DFT results

Calculations on neutral O at an interstitial site in Ti5TaC5 [P-1, No. 2] (periodic cell with 33 atoms) with DFT-r2SCAN yield a largest shift of a host atom of 0.113 Å.
Calculations on a C-for-N substitution in In5N2As3 [Cm, No. 8] (site fraction 1/6) with DFT-r2SCAN yield a lattice constant a of 6.834 Å, a lattice constant b of 20.48 Å, a lattice constant c of 3.902 Å, a mean distance from the doped site to its 4 nearest neighbours of 2.219 Å and a change in volume per atom of 0.119 %.
With DFT-r2SCAN, we obtain for P-Ti3AlC a density of states within about 0.4 eV of the Fermi level of 0.638 states/eV per atom, a shear modulus (Hill average) of 107.8 GPa, a Young's modulus (Hill average) of 264.8 GPa, an elastic constant C11 of 337.0 GPa, an elastic constant C12 of 75.30 GPa and an elastic constant C44 of 94.67 GPa. Experiment gives it a shear modulus of 83.4 GPa (powder) and a Young's modulus of 208.9 GPa (powder).
Calculations on the (311) surface of Pd [Fm-3m] (10.5 Å film) with OFR2 yield a work function of 4.88 eV. Experiment gives Pd (fcc, Fm-3m) a work function of 5.12 eV.
With MS1, we obtain for Te substituting for Bi (site 2 of 2) in LaY5Bi6 [C2/m] (1 in 18) (remark: doubtful: it includes the strain energy of another functional's geometry) a substitution energy of -1.12 eV.
With HISS, we obtain for Cu9Zn2Ge [P4/mmm] a density of states within about 0.4 eV of the Fermi level of 0.202 states/eV per atom.
With DFT-HSE06, we obtain for the (110) surface of Hf5MnFe4 [P4/mmm, No. 123] (6.6 Å thick film) (remark: doubtful: it includes the strain energy of another functional's geometry) a surface energy of 1.47 J/m².
With DFT-r2SCAN, we obtain for CaMn4Ge6 [I-42m, No. 121] (remark: doubtful) a formation energy of -0.05 eV per atom.
Calculations on HfP2O6Cl2 [P-3m1] with HSE06+D3 yield a volume of 16.4 Å³ per atom.
With DFT-HSE06, we obtain for the (010) surface of Sr2Cu [Pnma, No. 62] (8.6 Å thick film) a work function of 2.70 eV.
With DFT-HSE06, we obtain for the (010) surface of Hf2NbAl [Cmcm, No. 63] (9.9 Å thick film) a work function of 3.82 eV.
Calculations on the (110) surface of AuZn4Ga [P4/mmm, No. 123] (7.3 Å thick film) with DFT-HSE06 (remark: doubtful: it includes the strain energy of another functional's geometry) yield a surface energy of 0.43 J/m².
Calculations on HfTi4C5 [R-3m] with vdW-DF3-opt1 yield a density of states within about 0.4 eV of the Fermi level of 0.165 states/eV per atom.
Calculations on neutral N at an interstitial site in V2AlC MAX phase [P63/mmc, No. 194] (periodic cell with 32 atoms) with TPSS yield a density of states within about 0.4 eV of the Fermi level of 0.546 states/eV per atom.
Calculations on the (100) surface of VPd [P4/nmm, No. 129] (18.3 Å thick film) with DFT (LDA) (remark: doubtful: it includes the strain energy of another functional's geometry) yield a surface energy of 2.50 J/m².
With DFT-PBEsol, we obtain for ordered Ag2Al0.5Ga0.5 [Pmc21, No. 26] a volume of 16.2 Å³ per atom.
Calculations on a vanadium-for-W substitution (next to 8 W) in Ta4W5 [I4/mmm, No. 139] (site fraction 1/15) with vdW-DF3-opt2 (remark: doubtful: it includes the strain energy of another functional's geometry) yield a substitution energy of 0.24 eV.
With DFT-r2SCAN, we obtain for the (100) surface of BaVNiAs2 [I-4m2, No. 119] (7.9 Å thick film) a work function of 3.64 eV.
With DFT-PBEsol, we obtain for the (101) surface of CaCoF4 [I41/a, No. 88] (9.4 Å thick film) an ionization potential of 3.98 eV.
With TASK, we obtain for neutral antisite Pd on the Pt sublattice in Mg2PtPd [Cmmm, No. 65] (periodic cell with 32 atoms) a density of states within about 0.4 eV of the Fermi level of 0.222 states/eV per atom.
Calculations on Ti6MoCo5 [Cmmm] with DFT-PBEsol yield a lowest optical phonon at the zone centre (negative if imaginary) of 127.7 cm⁻¹.
With DFT-HSE06, we obtain for ZrCo3Si2 [P6/mmm, No. 191] a density of states within about 0.4 eV of the Fermi level of 0.322 states/eV per atom.
With DFT-PBEsol, we obtain for TaSbO5 [Pmc21, No. 26] (remark: doubtful: a reported test of magnetic order or of stability may not show what is said of it) a static dielectric constant of 26.3.
Calculations on a Ru-for-Rh substitution in HfRh2Ga [I4/mmm, No. 139] (site fraction 1/16) with DFT-HSE06 yield a substitution energy of 0.50 eV.
Calculations on the (110) surface of In3NP2 [Cmc21, No. 36] (3.8 Å thick film) with HISS yield an ionization potential of 6.36 eV.
With r²SCAN+D3(BJ), we obtain for the (100) surface of TiV5 [Cmmm, No. 65] (8.6 Å thick film) a surface energy of 2.99 J/m².
With MACE-MPA-0 (machine-learned potential), we obtain for a P-for-C substitution (site 1 of 3) in Ta4Nb2C3 [P3m1, No. 156] (site fraction 1/12) a substitution energy of 1.56 eV.
With PET-OMat-S (machine-learned potential), we obtain for Y5Bi4Te [I4/m, No. 87] a shear modulus (Hill average) of 28.60 GPa, a Young's modulus (Hill average) of 72.45 GPa, an elastic constant C11 of 112.6 GPa, an elastic constant C12 of 27.72 GPa, an elastic constant C13 of 14.22 GPa and an elastic constant C33 of 128.1 GPa.
Calculations on the (010) surface of Ag5Cu [Amm2] (4.2 Å film) with DFT-HSE06 (remark: doubtful: it includes the strain energy of another functional's geometry) yield a surface energy of 0.93 J/m².
Calculations on a neutral C interstitial in YAu8Al4 [C2/m] (26-atom cell) with DFT-PBEsol yield a density of states within about 0.4 eV of the Fermi level of 0.315 states/eV per atom.
With DSH, we obtain for a Mo-for-Te substitution in alpha-TeO2 [P41212, No. 92] (dopant: Mo, 25%) a computed widest gap near the Fermi level of 2.792 eV, a computed gap between filled and empty levels of 2.792 eV and a net spin moment of the cell of 2 μB. Measurements on undoped TeO2 (P41212) find an optical gap of 3.5 eV.
Calculations on Sn3Ge2S5Se5 [Cm] with rVV10 yield a shear modulus (Hill average) of 17.81 GPa, a Young's modulus (Hill average) of 45.88 GPa and a Poisson's ratio (Hill average) of 0.288.